compound, space group, case, theory, remark, result, measured
tetragonal ReSTe, I4̄m2, "neutral missing S atom, 24-atom supercell, elemental reference states", SevenNet-l3i5 (machine-learned potential), -, formation energy 2.2 eV, -
WMo, P4/mmm, -, EAM (force field), -, cell volume per atom 16 Å3/atom, -
3R-tungsten disulphide, R3m, "isolated sheet, 1L", DFT (LDA), -, cleaving energy 0.3 J m⁻², -
KCu3S2, C2/m, -, DFT-PBEsol, -, cell volume per atom 17 Å3/atom, volume 18.23 Å³/atom (diffraction)
trigonal Y₃C₂Br, P3̄m1, "(112̄0) surface, film thickness 3.6 Å", DFT-PBE, -, work function 2.2 eV, -
orthorhombic VTaO₄, Pmma, -, MACE-MPA-0 (machine-learned potential), -, cell volume per atom 19 Å3/atom, -
TiSi3O8, C2/m, -, DFT (LDA), -, calculated widest band gap in the vicinity of the Fermi level 1.607 eV; calculated HOMO-LUMO energy gap ΔE_HL 1.607 eV, -
rhombohedral Cs₂ZrBr₃I₃, R3m, "neutral missing Cs atom (site 2 of 2), 36-atom supercell, elemental reference states", DFT-r2SCAN, -, formation energy 4.8 eV, -
SiGe, P-6m2, under +0.8% of biaxial strain in the (0001) plane, DFT-PBE, -, calculated widest band gap in the vicinity of the Fermi level 0.380 eV; calculated HOMO-LUMO energy gap ΔE_HL 0.380 eV, "Si0.5Ge0.5 (alloy, amorphous): optical gap 1.43 eV (film, hydrogenated a-Si,Ge:H, about 50 at.% Ge, magnetron sputtered, Tauc plot)"
rhombohedral CoPtSi₄, R3̄m, "(112̄0) surface, film thickness 7.7 Å", DFT-PBEsol, -, work function 5.1 eV, -
trigonal WMo₃N₄, P3̄m1, "N-site B (next to 3 Mo and 3 W), 1/16 substitution", LAK, -, density of states within about 0.4 eV of the Fermi energy 0.343 states/eV per atom, -
monoclinic Hf₂TiVSi₈, Cm, -, DFT-PBE, -, density of states within about 0.4 eV of the Fermi energy 0.395 states/eV per atom, -
rhombohedral AgGaSbCl, R3m, -, DFT-PBE, -, cell length a 4.356 angstrom; lattice parameter c 21.49 angstrom; density 4.723 g cm⁻³; nearest-neighbor distance averaged over all atoms 2.547 angstrom; separation of the closest pair of atoms 2.437 angstrom, -
trigonal HfNb₃Al₂C₂, P3m1, "Nb-site Sc (site 2 of 3), 1/12 substitution", AM05, doubtful: it includes the strain energy of another functional's geometry, energy of substitution -0.1 eV, -
MoW₂S₃Se₃, -, isolated sheet, DFT-PBEsol, doubtful, conduction band minimum below the vacuum level 4.2 eV, -
gamma-cuprous bromide, F4̄3m, -, HSEsol, -, calculated band-gap energy 2.1 eV, "band gap 3.07 eV (zinc blende, 0 K, direct)"
hexagonal Cu₆GaSn, P6̄m2, -, PET-OMat-S (machine-learned potential), -, cell volume per atom 14 Å3/atom, -
orthorhombic CoNiGeSi, Pmm2, "(110) surface, film thickness 8.9 Å", PET-OMat-S (machine-learned potential), doubtful, surface energy σ 1.0 J m⁻², -
monoclinic Mg₃ZnCd₂O₆, Pm, -, DFT-r2SCAN, -, cell volume per atom 13 Å3/atom, -
MoRe3S4Te4, R3m, "Sb substituting for Te (next to 3 Re), 1 in 8", DFT-PBE, -, energy of substitution 0.4 eV, -
Ga4TeSe3, P3m1, "Sb substituting for Te, 1 in 4", PBE+D3(BJ), doubtful, net spin magnetization integrated over the cell 0.333 μ_B; maximum spin magnetic moment on a single atom 0.059 μ_B, -
cubic BaSrNb₂O₆, Fm3̄m, -, optB88-vdW, -, density of states within about 0.4 eV of the Fermi energy 0.245 states/eV per atom, -
rhombohedral PbCdSeTe, R3m, -, DFT-PBE, -, G_Hill 18.71 GPa; polycrystalline Young's modulus (Hill) 49.60 GPa; elastic stiffness constant C11 71.11 GPa; elastic stiffness constant C12 34.99 GPa; elastic stiffness constant C13 36.67 GPa, -
rock-salt lead(II) selenide, -, "(110) surface, film thickness 10.7 Å", PET-MAD-S 1.6 (machine-learned potential), -, surface energy σ 0.5 J m⁻², -
3C-silicon carbide, F4̄3m, "(110) surface, 13.9 Å layer with hydrogen surface passivation", DFT (LDA), -, conduction band minimum below the vacuum level 3.6 eV, -
trigonal BaSr₂TiSn₂O₉, P3̄m1, -, DFT-PBE, -, density 6.049 g cm⁻³; nearest-neighbor distance averaged over all atoms 2.179 angstrom; cell length a 5.765 angstrom; lattice parameter c 7.076 angstrom; average nearest-neighbor distance around Ti (CN = 6) 1.980 angstrom; average nearest-neighbor distance around Sn (CN = 6) 2.070 angstrom, -
orthorhombic W₂MoSi₆, C222, "(001) surface, film thickness 6.6 Å", DFT-PBE, -, surface energy σ 2.1 J m⁻², -
Rb2KScH6, Fm-3m, "(110) surface, 6.5 Å film", DFT-PBE, -, calculated band-gap energy 3.0 eV, -
c-boron phosphide, -, "(110) surface, film thickness 9.6 Å", SevenNet-0 (machine-learned potential), -, surface energy σ 1.3 J m⁻², -
monoclinic TaNbW₂, P2/m, "Nb-site Zr, 12.5% Zr substitution", DFT-PBE, -, cell length a 2.818 angstrom; b 4.581 angstrom; lattice parameter c 5.367 angstrom; average of the 8 shortest interatomic distances from the doping site 2.841 angstrom; ΔV/V (per-atom volumes) 0.568 %, -
tetragonal Al₅As₄Sb, I4̄m2, "(100) surface, film thickness 8.2 Å", DFT-r2SCAN, -, valence band maximum below the vacuum level 5.2 eV, -
tetragonal SnGeSeTe, P4mm, "(110) surface, film thickness 11.8 Å", DFT-PBE, -, conduction band minimum below the vacuum level 3.7 eV, -